Simulation summary

UCm6O12 (R-3) by HSE06 => calculated energy band gap 2.61 eV
Li2Cd3(SeO3)4 (P-1) by r²SCAN => ⟨q_Bader⟩(Li) 0.91 e, ⟨q_Bader⟩(Cd) 1.39 e, ⟨q_Bader⟩(Se) 2.05 e, ⟨q_Bader⟩(O) -1.18 e
Rb2GeSe3 (P-1) by r²SCAN+rVV10 => mean atomic volume 33.5 A^3/atom [experiment: Rb2GeSe3 (C2/m): volume 33.99 Å³/atom (diffraction)]
La2GeI2 (P-3m1) by r²SCAN+rVV10 => electron DOS effective mass 1.2 m0, NC (300 K) 3.4e+19 cm^-3, energy separation between the two lowest conduction bands 1.63 eV, hole effective mass mh* 1.3 m0, hole DOS effective mass 6.7 m0, effective density of states for holes at T = 300 K 4.4e+20 cm^-3